LiRh6Be3Si [P-6m2] | r2SCAN (remark: the magnetic order is undecided) | magnetic moment: 0.00 Bohr magnetons per atom
HfTiO4 [Pnc2] | r2SCAN | magnetic moment: 0.00 Bohr magnetons per atom
CuScTe2 [P21/m, no. 11] | HSE06 | calculated Eg: 0.71 eV
Cs4PbSF4 [Cm, no. 8] | HSE06 | calculated Eg: 1.86 eV
Pb3SF4 [P2/m, no. 10] | PBEsol | V/N: 19.2 Å^3/atom
KCd4As3 [R-3m, no. 166] | r2SCAN | V/N: 26.4 Å^3/atom [observed: volume = 25.91 Å³/atom (200 K, diffraction)]
Zr3Ru3SiP2 [P-62m, no. 189] | PBEsol | V/N: 15.1 Å^3/atom
LiY2Ti2O5S2 [Immm] | r2SCAN, for the best-conducting or the mean polarisation | interband onset energy (interband ε₂ = 1, best-conducting or average polarisation): 3.00 eV | lowest plasmon energy for the most conductive or the average polarisation: 1.19 eV
BaPd2Cd4 [P42/mnm, no. 136] | r2SCAN | D_calc: 8.37 g/cm^3 | energy above the lowest-energy combination of other phases: -28 meV/atom | cohesive energy: 2.55 eV per atom | N(EF): 0.31 per eV per atom
MoMnRh2 [I4/mmm] | r2SCAN | magnetic moment: 0.00 Bohr magnetons per atom
Nd2Ti2O7 [P21/c] | HSE06 (remark: 4f levels left out) | calculated Eg: 4.62 eV
Na2TiO3 [P21/c] | r2SCAN+rVV10 | magnetic moment: 0.00 Bohr magnetons per atom
potassium tetrabromopalladate (K2PdBr4) [P4/mmm, no. 123] | r2SCAN, of the electrons alone, at long wavelengths | optical anisotropy Δn: 0.229 | index of refraction: 1.752
bismuth(III) oxide (Bi2O3) [P-3m1, no. 164] | r2SCAN | V/N: 24.4 Å^3/atom [observed: Bi2O3 (P-421c): volume = 16.88 Å³/atom (diffraction)]
Li2Zr(CN2)3 [R-3c] | r2SCAN+D4 | V/N: 11.4 Å^3/atom
scandium oxychloride (ScOCl) [Pmmn, no. 59] | HSE06 | calculated smallest direct gap: 5.98 eV
PbSnI4 [P2/m, no. 10] | rev-vdW-DF2 | magnetic moment: 0.00 Bohr magnetons per atom
MgBe4S5 [I-4, no. 82] | r2SCAN | V/N: 15.9 Å^3/atom
tetragonal PbTiO3 [P4mm], temperature: 300, bands: hse06, carriers: holes, doping: 19 | derived from HSE06 and from r2SCAN's bands fitted to HSE06's (with spin-orbit coupling) | calculated electronic band gap Eg with SOC included: 3.19 eV
ZrIrGe [Pnma, no. 62] | r2SCAN | majority-minus-minority spin polarisation of the current: 0.0 % | smallest principal value of the plasma frequency tensor: 2.58 eV | maximum plasma frequency over all directions: 3.43 eV | ρλ: 18.5 10⁻¹⁶ Ω m² | (ρλ)_min (best transport axis): 14.9 10⁻¹⁶ Ω m² | ρ × λ (worst-case axis): 24.1 10⁻¹⁶ Ω m²
Ca11Si4O18S [I4/mmm] | r2SCAN with independent particles and HSE06's gap, at long wavelengths | static birefringence Δn (IPA): 0.015 | long-wavelength refractive index (IPA): 1.75 [observed: Ca11Si4O18S (jasmundite, I-4m2): refractive index = 1.75 (at 589 nm)]
cesium triborate (CsB3O5) [P212121, no. 19] | r2SCAN | D_calc: 3.31 g/cm^3 | energy above the lowest-energy combination of other phases: -22 meV/atom | cohesive energy: 6.31 eV per atom [observed: density = 3.357 g/cm³ (single crystal)]
Ba2PdTiO6 [Fm-3m, no. 225] | r2SCAN | optical dielectric constant: 8.88 | minimum optical vibrational frequency: 133 1/cm | max. Gamma-point phonon frequency (incl. LO/TO splitting): 716 1/cm | largest principal refractive index: 2.98 | largest principal Born effective charge of Ti: 9.38 e
BaAgPS4 [I-4, no. 82] | r2SCAN | ΔEf: -1.02 eV per atom